Q: What does LDA give for the (110) surface of CsRbFCl [P4mm] (9.5 Å film)?
A: The ionization potential (IP) is 5.84 eV.

Task: estimate the LDA result for a 2D slab of ordered WS0.5Se1.5 [No. 12] (2L).
Answer: ionization potential (IP) 5.50 eV

Task: estimate the PBEsol result for a (11-20)-oriented ordered Mg0.5Cd0.5Te surface [No. 160] (9.2 Å thick).
Answer: ionization potential (IP) 5.60 eV

Task: estimate the r2SCAN result for a (100)-oriented Ag2AlAs2GaI2 surface [No. 5] (9.2 Å thick).
Answer: ionization potential (IP) 5.04 eV

Task: estimate the MS2 result for a slab cut parallel to the (111) plane of calcium fluoride (approx. thickness 9 Å, Br instead of the outermost F).
Answer: ionization potential (IP) 7.77 eV

Task: estimate the PW91 result for a (11-20)-oriented α-germanium telluride surface (10.4 Å thick).
Answer: ionization potential (IP) 4.88 eV

Q: What does HSE06@PBE give for a sheet of BiSbS3 [R3m] (2 layers) (remark: doubtful)?
A: The ionization potential (IP) is 6.19 eV.

Task: estimate the rVV10 result for a 2D slab of Bi4SSb2Te8 [No. 12] (1 layer thick).
Answer: ionization potential (IP) 5.38 eV

Q: What does LDA give for a 2D slab of ordered In0.5Ga0.5Se [No. 186] (4L) (remark: doubtful)?
A: The ionization potential (IP) is 5.22 eV.

Task: estimate the PBEsol result for the (110) surface of zinc-blende GaSb [F-43m] (8.6 Å film).
Answer: ionization potential (IP) 4.53 eV
As measured, it has an ionisation energy of 4.76 eV (single crystal, (110) face, photoelectric threshold).

Task: estimate the vdW-DF-cx result for a (010)-oriented La2LiO6Ta surface [No. 14] (11.5 Å thick).
Answer: ionization potential (IP) 5.54 eV

Q: What does optB86b-vdW give for the (11-20) surface of AlBN2 [P3m1] (8.6 Å film)?
A: The ionization potential (IP) is 5.33 eV.

Q: What does PBE+D3(BJ) give for a 2D slab of β-indium monoselenide (3L)?
A: The ionization potential (IP) is 5.52 eV.

Task: estimate the HSE06 result for a (11-20)-oriented Pb2SSe2Sn surface [No. 156] (8.6 Å thick).
Answer: ionization potential (IP) 4.86 eV

Task: estimate the PBE result for the (100) surface of matlockite-type BaFI [P4/nmm] (4.6 Å film).
Answer: ionization potential (IP) 6.15 eV

Q: What does PBE give for the (110) surface of AlSb [F-43m] (13.1 Å film)?
A: The ionization potential (IP) is 4.82 eV.
Measurements on it find an ionisation energy of 5.22 eV ((110) face).

Q: What does optB86b-vdW give for a (001)-oriented B-tantalum pentoxide surface (13.4 Å thick)?
A: The ionization potential (IP) is 8.55 eV.

Q: What does PBE give for the (100) surface of GaAlN2 [Pmn21] (6.3 Å film)?
A: The ionization potential (IP) is 5.84 eV.

Q: What does PBE give for a (10-10)-oriented wurtzite lithium chloride surface (13.6 Å thick)?
A: The ionization potential (IP) is 7.47 eV.

Q: What does LDA give for the (11-20) surface of SrGaAl2As [P3m1] (8.5 Å film)?
A: The ionization potential (IP) is 3.61 eV.

Task: estimate the PBEsol result for a (100)-oriented Ag2GaInSe4 surface [No. 82] (15.0 Å thick).
Answer: ionization potential (IP) 5.70 eV

Task: estimate the LDA result for a 2D slab of Cr2S5Si2Te (remark: not the ground state; doubtful).
Answer: ionization potential (IP) 5.61 eV

Q: What does HSE06 give for a (010)-oriented Br4KSc surface [No. 65] (15.9 Å thick)?
A: The ionization potential (IP) is 7.50 eV.

Task: estimate the PBE+D4 result for a (100)-oriented lanthanum lutetium oxide surface [No. 11] (11.9 Å thick).
Answer: ionization potential (IP) 5.19 eV

Q: What does PBE give for a sheet of Si2GeP3?
A: The ionization potential (IP) is 5.78 eV.

Q: What does PBEsol give for a (0001)-oriented tin dioxide surface [No. 152] (10.4 Å thick)?
A: The ionization potential (IP) is 7.38 eV.
In the lab, SnO2 (P42/mnm) shows an ionisation energy of 8.6 eV.

Q: What does PBE give for a (100)-oriented tetragonal hafnium oxide surface (8.9 Å thick)?
A: The ionization potential (IP) is 5.08 eV.

Task: estimate the PBEsol result for the (11-20) surface of InGaAsBi [R3m] (8.8 Å film).
Answer: ionization potential (IP) 4.45 eV

Task: estimate the PBE result for a neutral S-on-Se antisite in a sheet of SnPbSSe (36-atom cell) (remark: doubtful).
Answer: ionization potential (IP) 4.58 eV

Q: What does HSE06 give for a (100)-oriented ordered SnS0.5Se0.5 surface [No. 31] (8.2 Å thick)?
A: The ionization potential (IP) is 5.45 eV.

Task: estimate the LDA result for a (010)-oriented ordered Sn0.5Si0.5O2 surface [No. 65] (6.4 Å thick).
Answer: ionization potential (IP) 7.86 eV

Task: estimate the PBE+D3 result for the (11-20) surface of Ga2PSb [P3m1] (4.1 Å film).
Answer: ionization potential (IP) 5.32 eV